First-principles data

According to PET-OMAD-S (machine-learned potential), a sheet of W2SSe3 has a ΔEf of -0.7 eV/atom.

At the MACE-MPA-0 (machine-learned potential) level, NbSiC2 (space group P3m1, no. 156) shows a ΔEf of -0.1 eV/atom.

At the r²SCAN+SOC level, Y3ScRh4 (space group Im-3m, no. 229) (remark: doubtful: it includes the strain energy of another functional's geometry) shows a ΔEf of -0.9 eV/atom.

According to PET-OMAD-S (machine-learned potential), Hf2ZrTiN4 (space group Cm, no. 8) has a ΔEf of -1.9 eV/atom.

Experiment gives HfSiO4 (I41/amd) a formation enthalpy of -2050 kJ/mol (powder, 298 K, drop solution calorimetry). According to DFT-PBE, HfSiO4 (space group I-4m2, no. 119) has a ΔEf of -3.0 eV/atom.

At the PBE+U level, Li3Ti4Cr2O13 (space group C2/m, no. 12) shows a ΔEf of -2.8 eV/atom.

According to DFT-PBE, AgAlSn2O6 (space group P4/mmm, no. 123) has a ΔEf of -1.0 eV/atom.

At the DFT-PBE level, BaSrIn4P4 (space group P-3m1, no. 164) shows a ΔEf of -0.6 eV/atom.

At the DFT-PBEsol level, Ta3VO10 (space group Amm2) shows a ΔEf of -2.7 eV/atom.

According to DFT-PBE, Ir2PtNiSi4 (space group Pm, no. 6) has a ΔEf of -0.7 eV/atom.

According to MACE-MPA-0 (machine-learned potential), Sc4AlN5 (space group C2/m, no. 12) has a ΔEf of -1.8 eV/atom.

According to DFT-PBE, In6Sb5Bi (space group P-4m2) has a ΔEf of -0.1 eV/atom.

At the DFT (LDA) level, Pb5C4Ge (space group R3m, no. 160) shows a ΔEf of 1.3 eV/atom.

According to DFT-PBEsol, In3GaN4 (space group P3m1, no. 156) has a ΔEf of -0.1 eV/atom.

At the DFT-r2SCAN level, BaSrIrO4 (space group I4mm, no. 107) shows a ΔEf of -2.1 eV/atom.

According to LAK, Hf2ZrCN2 (space group Imm2, no. 44) (remark: doubtful: it includes the strain energy of another functional's geometry) has a ΔEf of -1.6 eV/atom.

At the PBE+D3(BJ) level, BeGeP2 (space group P3m1, no. 156) (remark: doubtful: it includes the strain energy of another functional's geometry) shows a ΔEf of -0.2 eV/atom.

Measurements on BaTiO3 (P4mm) find a formation enthalpy of -394.8 kcal/mol. According to DFT-r2SCAN, cubic perovskite BaTiO3 (remark: doubtful: it includes the strain energy of another functional's geometry) has a ΔEf of -3.4 eV/atom.

According to PBE+U, YCo3B4O12 (space group R32) has a ΔEf of -2.4 eV/atom.

At the AM05 level, Al5GaN6 (space group P3m1, no. 156) (remark: doubtful: it includes the strain energy of another functional's geometry) shows a ΔEf of -1.4 eV/atom.

At the PET-OMAD-S (machine-learned potential) level, GaCN2 (space group P63/mmc) shows a ΔEf of 0.1 eV/atom.

According to DFT-PBE, V2STe2 (space group P3m1, no. 156) has a ΔEf of -0.4 eV/atom.

At the DFT-PBE level, Mg4SSe2Te (space group Pm, no. 6) shows a ΔEf of -1.2 eV/atom.

At the PBE+D3 level, BiSb3Se6 (space group R3m, no. 160) shows a ΔEf of -0.3 eV/atom.

At the DFT-PBEsol level, PbVSe3 (space group Pm-3m, no. 221) (remark: not the ground state) shows a ΔEf of -0.3 eV/atom.

At the PET-MAD-S 1.6 (machine-learned potential) level, TaWMoP3 (space group P3m1, no. 156) shows a ΔEf of -0.7 eV/atom.

At the DFT-r2SCAN level, La3FeO6 (space group P3m1, no. 156) (remark: doubtful: it includes the strain energy of another functional's geometry) shows a ΔEf of -3.0 eV/atom.

At the PET-OMAD-S+D3(BJ) (machine-learned potential) level, In5Ga3Se8 (space group P3m1, no. 156) shows a ΔEf of -0.4 eV/atom.

As measured, CoAl (Pm-3m) has a formation enthalpy of -26 kcal/mol (298 K). According to DFT-PBE, CoAl (space group P213, no. 198) has a ΔEf of -0.4 eV/atom.

At the MACE-MPA-0 (machine-learned potential) level, PbZnSTe (space group R3m, no. 160) shows a ΔEf of -0.4 eV/atom.

According to r²SCAN+D3(BJ), Si2CGe (space group P3m1, no. 156) has a ΔEf of 0.3 eV/atom.

According to DFT-PBE, WAs (space group P63mc, no. 186) has a ΔEf of 0.4 eV/atom.